DFT results

Experiment gives Ba0.5Sr0.5TiO3 (alloy, Pm-3m) an optical gap of 3.05 eV (film, spin-coated at 5500 rpm on Si, annealed at 850 C, Tauc plot from reflectance).
Q: What does HSE06 give for SrBaTi2O6 in Amm2, #38?
A: The calculated band gap Eg is 3.61 eV.

Task: estimate the PET-OMat-S (machine-learned potential) result for SnAl4 in R-3m, #166.
Answer: GH 7.76 GPa, polycrystalline Young's modulus (Hill) 22.28 GPa, elastic stiffness coefficient c11 86.85 GPa, elastic stiffness coefficient c12 53.45 GPa, elastic stiffness coefficient c13 41.41 GPa and elastic stiffness coefficient c33 79.65 GPa

Task: estimate the r2SCAN result for orthorhombic lanthanum dititanate in Cmc2_1, #36 (under +2.4% shear between [010] and [100]).
Answer: average nearest-neighbor distance 1.971 Å, distance from lanthanum to the closest atom in its first coordination shell 2.415 Å and maximum distance from La to its first-shell neighbors 3.091 Å

Task: estimate the PBE+U result for Zn2Co3NiO8 in R-3m, #166.
Answer: formation enthalpy -1.45 eV/atom

Q: What does PBE give for GaHF2 in P4/mmm, #123?
A: The formation enthalpy is -1.64 eV/atom.

Experiment gives CdGa2Se4 (I-4) a band gap of 2.43 eV.
Q: What does HSE06@PBE give for defect chalcopyrite cadmium gallium selenide in I-4, #82?
A: The calculated band gap Eg is 2.11 eV.

Task: estimate the LDA result for Cd3Sn2MgO6 in P4mm.
Answer: formation enthalpy -1.15 eV/atom

Task: estimate the rev-vdW-DF2 result for AlB5As6 in Pm (+2% biaxial strain in the (100) plane).
Answer: maximum distance from As to its first-shell neighbors 2.413 Å and strain component in the direction normal to (100) -0.750 %

Task: estimate the PET-OMat-S (machine-learned potential) result for CoAuRuAl in Pmmm, #47 (pressure: 9 GPa).
Answer: cell volume per atom 13.4 Å³/atom

Q: What does GFN1-xTB (tight binding) give for ordered Si0.5Sn0.5 in P6_3mc, #186?
A: The elastic stiffness coefficient c44 is 18.78 GPa, the Poisson's ratio (Voigt–Reuss–Hill average) is 0.342, the calculated Vickers hardness (empirical relation) is 3.394 GPa, the longitudinal wave velocity of the polycrystalline aggregate is 4.592 km s⁻¹, the polycrystalline transverse sound velocity is 2.252 km s⁻¹ and the Debye temperature (elastic) is 249.4 K.

Task: estimate the HSE03 result for titanium orthosilicate in Cmmm, #65 (-2.25% biaxial strain parallel to (010), zero out-of-plane strain).
Answer: calculated Eg (direct) 2.401 eV

Task: estimate the LDA result for ordered In0.5Ga0.5N in P-4m2, #115 (ε_[001] = +3%, uniaxial).
Answer: minimum optical phonon frequency ω_min at the Γ point (imaginary modes negative) 144.0 1/cm